Simulation summary

Compound & Space group & Case & Theory & Remark & Mean atomic volume [Å³ per atom] & experiment \\
\hline
Mg$_2$PbHg$_2$Te$_5$ & R3m, no. 160 & - & GGA-PBEsol & - & 36 & - \\
HfPt$_2$S$_6$ & P$\bar{3}$1m, no. 162 & - & MACE-MPA-0+D3(BJ) (machine-learned potential) & - & 20 & - \\
BaPb$_2$Sc$_4$O$_9$ & R$\bar{3}$m, no. 166 & - & GGA-PBEsol & - & 14 & - \\
PdTe2 & Pa-3 & - & GGA-PBEsol & - & 24 & PdTe2 (P-3m1): volume = 23.90 Å³/atom (113 K, diffraction) \\
Sc$_2$GeSe$_4$ & P$\bar{1}$, no. 2 & - & PET-OMat-S (machine-learned potential) & - & 25 & - \\
InGaS$_2$Se & Cmc2$_1$, no. 36 & - & MACE-MPA-0+D3(BJ) (machine-learned potential) & - & 23 & - \\
SrPdO$_3$ & P6$_3$/mmc, no. 194 & - & r²SCAN+rVV10 & - & 13 & - \\
hcp ruthenium & P6$_3$/mmc, no. 194 & - & BEEF-vdW & - & 14 & volume = 13.55 Å³/atom (diffraction) \\
Li$_2$SOH$_2$ & Pm, no. 6 & - & MACE-MPA-0 (machine-learned potential) & - & 12 & - \\
HgGaCl$_4$ & P$\bar{1}$, no. 2 & pressure: 2 GPa & PBEsol+D3(BJ) & - & 22 & - \\
tetragonal FeGe$_{2}$MnZr & I$\bar{4}$m2 & - & GGA-PBEsol & - & 15 & - \\
KTaO3 & Pm-3m & started as Pm-3m & WC & - & 13 & volume = 12.69 Å³/atom (298 K, diffraction) \\
monoclinic Ga2S3 & Cc & - & GGA-PBEsol & - & 22 & volume = 21.34 Å³/atom (294 K, diffraction) \\
La$_2$Ni$_3$ & Cmce, no. 64 & +1% [001] uniaxial strain & r²SCAN & - & 19 & unstrained La2Ni3 (Cmce): volume = 19.68 Å³/atom (diffraction) \\
Sr4Au4AsPBi2 & P3m1 & - & GGA-PBEsol & - & 26 & - \\
TiCo3Al2 & P4/mmm & - & LDA & - & 11 & - \\
Cu$_2$TiSeTe$_2$ & Cmc2$_1$, no. 36 & - & r²SCAN & - & 22 & - \\
K$_3$Ba$_6$Bi$_2$SbO$_3$ & C2/m, no. 12 & - & GGA-PBEsol & - & 30 & - \\
lithium aluminate (LiAlO$_2$) & I$\bar{4}$2d, no. 122 & I$\bar{4}$ configuration & rigid-ion Morse (force field) & - & 10 & LiAlO2 (P41212): volume = 10.43 Å³/atom (345 K, diffraction) \\
InGa3Al2As2Sb4 & P1 & -1% uniaxial strain along [010] & HSE & - & 28 & - \\
Fe$_4$PtNi & P6/mmm, no. 191 & - & OFR2 & - & 12 & - \\
Co$_6$Fe$_3$Al$_2$In & Immm, no. 71 & -1.5% [100] uniaxial strain & SevenNet-0 (machine-learned potential) & - & 12 & - \\
CrMnPt$_4$Al$_2$ & P4/mmm, no. 123 & - & WC & not the ground state & 14 & - \\
Sr2CuAuIn4 & Amm2 & - & MACE-MPA-0 (machine-learned potential) & - & 26 & - \\